First-principles data

According to DFT-PBEsol, the (1 1 0) face of Rb2NaRuF6 in No. 225 (t_film = 12.0 Å) has a surface energy of 0.40 J/m2.

In experiments on RbLiCrO4 (P63), a = 5.463, c = 9.147 Å (diffraction). At the DFT-r2SCAN level, RbLiCrO4 in No. 173 shows a lattice constant a of 5.363 Å and a lattice constant c of 9.196 Å.

At the DFT-r2SCAN level, AgInSeTe in Cc shows a formation energy of -0.45 eV/atom.

According to MS-PBEl, HCrO2 in No. 9 has a largest spin moment on one atom of 2.818 μB.

At the DFT-r2SCAN level, the (1 0 0) face of Ba3Sr2Pd in No. 71 (t_film = 8.7 Å) shows a mean distance to the nearest neighbour of 3.436 Å, a distance between the film's outermost nuclei of 7.134 Å and a shortest distance between two atoms of 3.021 Å.

At the DFT-PBEsol level, the (110) surface of CrRu5Al4 in P4/mmm (8.4 Å film) shows a surface energy of 2.61 J/m2.

At the DFT-r2SCAN level, Mn substituting for Co (next to 6 Co, 2 Ni and 4 Ru) in RuCo2Ni in Pmm2 (1 in 16) shows a density of states within about 0.4 eV of the Fermi level of 0.942 states/eV per atom, a spin polarisation near the Fermi level of -23.95 %, a net spin moment of the cell of 42.19 μB and a largest spin moment on one atom of 3.427 μB.

At the GAM level, the (1 1 0) face of BaYIn2 in No. 123 (t_film = 5.5 Å) shows a work function of 2.95 eV.

According to DFT-PBEsol, the Si_{Sb}^0 defect in VSiSb in No. 129 (24-atom supercell, referenced to the pure elements) has a formation energy of 0.05 eV.

At the DFT-PBEsol level, the (1 1 1) face of Ba2OsH6 in No. 225 (t_film = 4.6 Å) shows an ionization energy of 2.67 eV.

According to vdW-DF2, a neutral Ni vacancy in NiCuSn2 in Pmma (32-atom cell) has a density of states within about 0.4 eV of the Fermi level of 0.476 states/eV per atom.

When InGaZnO4 (R-3m) is measured, the band gap is 3.27 eV (powder, optical gap). At the r²SCAN0 level, indium gallium zinc oxide in No. 160 shows a calculated widest gap near the Fermi level of 4.227 eV and a calculated gap between filled and empty levels of 4.227 eV.

At the DFT-PBEsol level, the (0 1 0) face of Hf4NbC2N3 in No. 8 (t_film = 6.8 Å) (remark: doubtful) shows a density of states within about 0.2 eV of the Fermi level of 0.308 states/eV per atom.

At the DFT-PBEsol level, the (0 0 1) face of Ti4GaS8 in No. 216 (t_film = 9.8 Å) shows a work function of 4.92 eV.

According to rVV10, a 2D sheet of Nb2WS4Se2 in No. 8 (1-layer slab) has a cleavage energy of 0.48 J/m2.

According to DFT-PBEsol, the In_{Al}^0 defect in In3AlN3As in No. 6 (32-atom supercell, referenced to the pure elements) has a formation energy of 2.12 eV.